Calculated properties

r2SCAN meta-GGA predicts that boron trioxide (P2_1/m) has a bulk modulus of 248 GPa. When B2O3 (amorphous) is measured, the bulk modulus is 13 GPa (adiabatic).
DFT (PBEsol) predicts that TiCoPd2 (P4mm) has a bulk modulus of 212 GPa.
r2SCAN meta-GGA gives Hf2Mn3Co (R-3m) a bulk modulus of 120 GPa.
r2SCAN+U+rVV10 gives copper aluminate (C2/m) a bulk modulus of 99 GPa.
r2SCAN meta-GGA predicts that V3Mn3C4 (C2/m) has a bulk modulus of 156 GPa.
r2SCAN+U gives Li3Mg2Ni2IrO8 (Cmm2) a bulk modulus of 141 GPa.
r2SCAN meta-GGA predicts that CeYPaO6 (Imm2) has a bulk modulus of 202 GPa.
r2SCAN meta-GGA predicts that Sc2PdGe (P2_1/m) has a bulk modulus of 103 GPa.
r2SCAN+rVV10 predicts that Mg2P2O6·10H2O (Cm) has a bulk modulus of 38 GPa.
r2SCAN meta-GGA predicts that GdS2 (P21/c) has a bulk modulus of 83 GPa.
r2SCAN meta-GGA predicts that Li2MnN2 (Ibam) has a bulk modulus of 91 GPa.
r2SCAN+rVV10 predicts that C69N4 (R3) has a bulk modulus of 159 GPa.
r2SCAN meta-GGA gives Ca3Fe2C2H (I-4m2) a bulk modulus of 55 GPa.
r2SCAN+rVV10 gives SeO2 (Cccm) a bulk modulus of 20 GPa.
r2SCAN meta-GGA predicts that (NO2)Zr6(SO4)5F15 (P1) has a bulk modulus of 11 GPa.
r2SCAN meta-GGA gives Y3Co13Al2 (Cmmm) a bulk modulus of 136 GPa.
r2SCAN+U gives LiMgZnCoMn2O8 (P4_3) a bulk modulus of 166 GPa.
r2SCAN+rVV10 gives Cd17Br32 (R-3) a bulk modulus of 44 GPa.
r2SCAN meta-GGA gives rutile chromium dioxide (P4_2/mnm) a bulk modulus of 255 GPa. When CrO2 (P42/mnm) is measured, the bulk modulus is 235 GPa (powder, high-pressure X-ray diffraction).
r2SCAN+U predicts that CuFe5O8 (F-43m) has a bulk modulus of 183 GPa.
r2SCAN meta-GGA predicts that rock-salt magnesium sulphide (Fm-3m) has a bulk modulus of 80 GPa. Measurements on MgS (Fm-3m) find a bulk modulus of 78.9 GPa.
r2SCAN+U predicts that MgMoO3 (Pnma) has a bulk modulus of 196 GPa.
r2SCAN meta-GGA gives RhSCl (P3m1) a bulk modulus of 26 GPa.
r2SCAN meta-GGA gives WAlCN (P6_3mc) a bulk modulus of 324 GPa.